First-principles data

[HSE06@PBE] Ga3 In1 O6 [Pc]: calculated energy gap = 3.13 eV; vs observed: In0.5Ga1.5O3 (alloy, monoclinic beta-Ga2O3 type (dominant), C2/m): band gap = 4.55 eV (film)
[HSE06] C1 Cs1 N1(010) surface [Amm2], 17.2 Å film: calculated energy gap = 5.81 eV